DFT results

We ran B1WC on rhombohedral SrBiSbSnO6 (#146) and found that its calculated band gap is 3.38 eV.
We ran PBEsol on rhombohedral indium gallium nitride (InGaN2) (#166) (lattice fixed to that of ScGaN2) (remark: without LO-TO splitting) and found that its highest zone-center phonon frequency is 621 cm⁻¹.
We ran PBEsol on KRb3Sr4Bi4 (I4mm) (+1.2% biaxial strain in the (001) plane) (remark: without LO-TO splitting) and found that its highest zone-center phonon frequency is 141 cm⁻¹.
We ran PET-OMat-S (machine-learned potential) on SrAg2InGe (Imm2) (remark: without LO-TO splitting) and found that its highest zone-center phonon frequency is 183 cm⁻¹.
We ran WC on Co2Ge2Si (P-3m1) and found that its volume is 13.0 Å³ per atom.
When HfZr2Cu (P4/mmm) (+1.6% biaxial strain in the (001) plane, other dimensions held) is calculated with LDA, the density of states within about 0.2 eV of the Fermi level is 0.840 states/eV per atom, the mean Fermi velocity is 2.966 10⁵ m/s, the energy relative to the unstrained cell is 7.738 meV/atom and the mean in-plane stress, positive in tension is 4.017 GPa.
When orthorhombic lanthanum oxide (#60) is calculated with PBEsol (remark: without LO-TO splitting), the highest zone-center phonon frequency is 508 cm⁻¹. In the lab, La2O3 (P-3m1) shows a highest zone-centre phonon of 408 cm⁻¹ (single crystal, Raman spectroscopy).
When trigonal vanadium hafnium tungsten carbide (VHfWC3) (#164) is calculated with PET-OMAD-S (machine-learned potential), the shear modulus (Hill average) is 165.3 GPa, the Young's modulus (Hill average) is 416.9 GPa, the elastic constant C11 is 505.5 GPa, the elastic constant C12 is 167.9 GPa, the elastic constant C13 is 203.3 GPa and the elastic constant C33 is 456.7 GPa.
We ran SevenNet-0 (machine-learned potential) on orthorhombic intermetallic TiW2Sn (#40) and found that its lowest optical phonon at the zone centre (negative if imaginary) is 67.37 cm⁻¹.
We ran HSE12s on ScCuIn (F-43m) and found that its bulk modulus is 76 GPa.
When monoclinic cesium indium bromide (CsInBr2) (#15) is calculated with r2SCAN, the mean electron effective mass is 0.70 electron masses.
When orthorhombic intermetallic CoCuAl2 (#67) is calculated with PBEsol, the formation energy is -0.42 eV per atom.